Calculated properties

PtAu<sub>2</sub> (C2/m), uniaxially strained by -1.2% along [100] by CHGNet 0.3.0 (machine-learned potential) => lowest zone-center optical phonon frequency (negative if imaginary) 29.59 cm^-1
Cd<sub>2</sub>Zn<sub>2</sub>SeS<sub>3</sub> (C2) by TASK => calculated min. direct gap 2.761 eV
FeCo2NiN (P4/mmm) by SevenNet-0 (machine-learned potential) => modulus of rigidity (Hill average) 69.61 GPa, Young's modulus E in the Hill approximation 189.5 GPa, elastic modulus C<sub>11</sub> 413.4 GPa, elastic modulus C<sub>12</sub> 177.1 GPa, elastic modulus C<sub>13</sub> 148.8 GPa, elastic modulus C<sub>33</sub> 300.3 GPa
W<sub>2</sub>VC<sub>2</sub>Si (Amm2) by r²SCAN => volume 11.8 Å^3/atom
NiAu<sub>2</sub>In<sub>4</sub> (R-3m) by SevenNet-0 (machine-learned potential) (remark: without LO-TO splitting) => top zone-centre optical mode 189 cm^-1
Pd<sub>2</sub>AgZn (P4/mmm) by GGA-PBEsol (remark: without LO-TO splitting) => top zone-centre optical mode 222 cm^-1
D022 VAl3 (I4/mmm), -0.8% uniaxial strain along [100] by MACE-MPA-0 (machine-learned potential) => volume 14.2 Å^3/atom
zinc molybdate (P2<sub>1</sub>/c) by HISS => volume 25.8 Å^3/atom [experiment: ZnMoO4 (P-1): volume 14.27 Å³/atom (diffraction)]
SrTiV2O8 (P-3m1) by r²SCAN => calculated min. direct gap 2.670 eV
BaMgGeSe<sub>4</sub> (P4/nbm) by r²SCAN => volume 31.2 Å^3/atom
chalcopyrite AgGaS2 (I-42d), +2.4% uniaxial strain along [110] by r²SCAN => strain energy per atom 2.364 meV atom⁻¹, applied uniaxial stress (σ > 0 for tension) 1.468 GPa
silver lanthanum molybdate (I-4), at p = 5 GPa by r²SCAN => volume 13.2 Å^3/atom
NaCaLuH<sub>6</sub> (P-6), at p = 2.5 GPa by HSE (remark: without LO-TO splitting) => top zone-centre optical mode 1287 cm^-1
BaPH (R3m) by LDA => m<sub>e</sub>* 0.40 m_e
ScHf4Ti (Amm2), +2.4% biaxial strain in the (100) plane by r²SCAN => lowest zone-center optical phonon frequency (negative if imaginary) 93.60 cm^-1
Al4N3Sb (Pmm2), on the lattice of Al4N3As by r²SCAN => average nearest-neighbor distance 1.972 angstrom, mean bond length between the Sb site and its 4 nearest neighbours 2.569 angstrom
MgWS<sub>4</sub> (P2/c), under biaxial strain of -4.5% in the (100) plane, other dimensions fixed by r²SCAN => strain energy per atom 49.52 meV atom⁻¹, ⟨σ<sub>∥</sub>⟩ (tension positive) -9.500 GPa
B6P (R-3m), at 5 GPa by LDA => calculated E<sub>gap</sub> 2.44 eV [experiment: B6P (R-3m) at ambient pressure: band gap 3.3 eV (300 K, indirect)]
Zr<sub>2</sub>Al (I4/mcm) by r²SCAN (remark: without LO-TO splitting) => top zone-centre optical mode 363 cm^-1
Cu<sub>2</sub>CdSiSSe<sub>3</sub> (Cm), uniaxially strained by +0.8% along [100] by PBE0 => calculated E<sub>gap</sub> 2.34 eV
Fe2AlGe (P4/mmm) by GGA-PBEsol => magnetic moment 0.04 μB/atom
Cu<sub>2</sub>MgSiSeSTe<sub>2</sub> (Cm) by GGA-PBEsol => bulk modulus 61 GPa
Rb<sub>2</sub>TaMnF<sub>6</sub> (Fm-3m) by SCAN => volume 15.6 Å^3/atom
Mg<sub>4</sub>ZnAl (I422) by r²SCAN => volume 20.2 Å^3/atom
MgCd<sub>2</sub>HgS<sub>4</sub> (Pm) by r²SCAN => length of lattice vector a 6.725 angstrom, length of lattice vector b 4.141 angstrom, unit cell dimension c 7.136 angstrom, theoretical density 4.829 g/cc, average nearest-neighbor distance 2.499 angstrom, interaxial angle β in the conventional cell 90.04 deg
Ti7In (Fm-3m) by r²SCAN => formation enthalpy -0.02 eV atom⁻¹
Cs<sub>3</sub>K<sub>2</sub>AgSb<sub>2</sub> (R-3m) by r²SCAN => low-frequency dielectric constant 12.2
Hf<sub>2</sub>N<sub>2</sub>S (Immm) by MACE-MPA-0+D3(BJ) (machine-learned potential) => formation enthalpy -1.87 eV atom⁻¹
ordered Mg<sub>3</sub>Ga<sub>0.5</sub>Al<sub>0.5</sub> (Amm2) by GGA-PBEsol => electron-phonon coupling strength λ 0.491, mean free path of electrons at 300 K 10.38 nm
MgGa<sub>2</sub>HfO<sub>6</sub> (R3), uniaxially strained by +2.4% along [11-20] by r²SCAN => calculated min. direct gap 4.318 eV
MgTe (F-43m) by GGA-PBEsol => modulus of rigidity (Hill average) 11.69 GPa, Young's modulus E in the Hill approximation 31.67 GPa, elastic modulus C<sub>11</sub> 45.71 GPa, elastic modulus C<sub>12</sub> 31.61 GPa, elastic modulus C<sub>44</sub> 16.40 GPa, highest phonon frequency at q = 0 for the cell used in the calculation 281.1 cm^-1
FeZn<sub>5</sub> (R32) by r2SCAN+rVV10 (remark: not the ground state) => density of states within about 0.2 eV of the Fermi energy 0.393 states/eV per atom, near-E<sub>F</sub> spin polarization -44.46 %, largest atomic spin magnetic moment 2.720 μ_B